Computed values

RhPdZnAl in P4mm, No. 99; DFT (PBEsol) (remark: without LO-TO splitting); top zone-centre optical mode: 332 1/cm
L21 YAg2In; r2SCAN+SOC; theoretical energy band gap: 0.00 eV
C15 NbCr2 in Fd-3m, No. 227, [001] axis strained uniaxially by -0.8%; LAK; average volume per atom: 14.3 Å3/atom [measured: unstrained NbCr2 (Fd-3m): volume 14.13 Å³/atom (diffraction)]
ordered Cd0.75Hg0.25S in Cmmm, No. 65, lattice parameters set to Mg3HgS4 values; hybrid DFT (HSE06); theoretical direct band gap: 0.448 eV
BaTiN2 in P4/nmm, No. 129; DFT (LDA) (remark: doubtful); directionally averaged hole effective mass (harmonic mean): 0.714 mₑ
K4IClBr2 in I-4, +1.5% biaxial strain in the (001) plane; evGW0@r2SCAN; theoretical energy band gap: 7.16 eV
ScCu5S in P4/mmm; DFT (r2SCAN); average volume per atom: 14.3 Å3/atom
ScAgGa in Imm2, No. 44; hybrid DFT (HSE06); bulk modulus B: 90 GPa
Ba2CaRuO6 in I4/m, No. 87; SevenNet-l3i5 (machine-learned potential) (remark: not the ground state); frequency of the lowest Γ-point optical mode (negative values denote imaginary frequencies): 37.12 1/cm
AgCuCdSiSe4 in I-4, No. 82; DFT (PBEsol); Hill shear modulus: 19.95 GPa; Hill Young's modulus EH: 54.21 GPa; elastic constant C11: 83.12 GPa; elastic constant C12: 57.43 GPa; elastic constant C13: 55.04 GPa
HgTl2Cl2 in I4/mmm; DFT (PBEsol); frequency of the highest optical mode at Γ in the computed cell: 183.6 1/cm
CaCd2ZnO4 in Imma, No. 74; DFT (r2SCAN) (remark: doubtful); directionally averaged hole effective mass (harmonic mean): 0.836 mₑ
Ga2NP in P3m1, No. 156; BEEF-vdW; average volume per atom: 16.3 Å3/atom
Y3Hf2ZrP6 in C2/m, No. 12; BEEF-vdW; enthalpy of formation: -1.47 eV atom⁻¹
chalcopyrite MgGeSb2; HISS; theoretical energy band gap: 1.35 eV
TiCr3 in Immm, No. 71; hybrid DFT (HSE06); frequency of the lowest Γ-point optical mode (negative values denote imaginary frequencies): 200.0 1/cm
Hf2TiRu3Fe3Ge3 in Imm2; DFT (PBEsol); average volume per atom: 13.5 Å3/atom
SrAgNiZn in R3m; DFT (PBEsol) (remark: doubtful); e-ph resistivity at 300 K (I ∥ ab): 14.96 uOhm cm; 300 K lattice-scattering resistivity along c: 64.21 uOhm cm; electron-phonon coupling strength λ: 0.376; electron mean free path at 300 K: 7.640 nm
Ta2W2S7Se in P3m1, No. 156; r2SCAN+D3(BJ); frequency of the lowest Γ-point optical mode (negative values denote imaginary frequencies): 15.39 1/cm
Zr3FeZn2 in P4/mmm, No. 123; HSEsol; average volume per atom: 17.6 Å3/atom
BaZnAg2Ga in I4mm; DFT (PBEsol); bulk modulus B: 56 GPa
Sc5FePo6 in P-31m, No. 162; PBEsol+SOC (remark: not the ground state); net spin moment: 0.25 μB/atom
ordered Ta5Mo0.5W0.5 in C2/m, No. 12, (001) biaxial strain, ε = +1.5%; TM; theoretical energy band gap: 0.00 eV
Pb6ZnS2Se5 in R3m, No. 160; PET-OMAD-S (machine-learned potential); average volume per atom: 33.2 Å3/atom
Cd3Al2Se6 in R3, No. 146; DFT (r2SCAN); ε(0): 8.9
3R-MoSe2 in R3m, +0.75% uniaxial strain along [11-20]; GFN1-xTB (tight binding) (remark: without LO-TO splitting); top zone-centre optical mode: 289 1/cm [measured: MoSe2 (2H, P63/mmc): highest zone-centre phonon 353 cm⁻¹ (few layers, film, 2 layers, 300 K, confocal Raman)]
VPbO2 in R-3m, No. 166; MS-B86bl; theoretical energy band gap: 0.00 eV
Si3GeSn2 in I-4m2, No. 119, (001) biaxial strain, ε = +1%; GFN1-xTB (tight binding); average volume per atom: 25.9 Å3/atom
bismuth trioxide in R3m, No. 160; DFT (LDA); average volume per atom: 17.7 Å3/atom [measured: Bi2O3 (P-421c): volume 16.88 Å³/atom (diffraction)]
Nb3WC2N2 in Pmm2, No. 25; DFT (PBEsol); density of states N(E) averaged over approximately EF ± 0.2 eV: 0.464 states/eV per atom
ScGa2AlN4 in Amm2, No. 38, [100] axis strained uniaxially by -0.75%; WC; average volume per atom: 12.1 Å3/atom
LiZn2GaMg in I-4m2; HISS; theoretical energy band gap: 0.00 eV